First-principles data

Formula, Space group, observed, Method, Result
CuAu, Pmma, "CuAu (P4/mmm): formation enthalpy = -18 kJ/mol, or -0.093 eV/atom (320 K)", r2SCAN, formation energy -0.05 eV per atom
HfTa2VPbB4, Immm, -, r2SCAN, magnetic moment per atom 0.00 Bohr magnetons per atom
Nb₃Pd, Pm-3n, -, r2SCAN, shear elastic modulus 77 GPa; Young modulus 204 GPa
VO(AsO₄), P4/nmm, -, r2SCAN+rVV10, formation energy -1.87 eV per atom